Calculated properties

* YFe2Ga2C (space group P4/mmm, #123): HISS volume 13.2 Å³ per atom
* IrWO4 (space group I4_1md, #109): GGA-PBEsol volume 11.0 Å³ per atom
* W (space group Ibam, #72): MACE-MPA-0 (machine-learned potential) volume 16.6 Å³ per atom; vs measured: W (Im-3m): volume = 15.85 Å³/atom (298 K, diffraction)
* In5GaAl2O12 (space group P1, #1): r2SCAN meta-GGA volume 11.5 Å³ per atom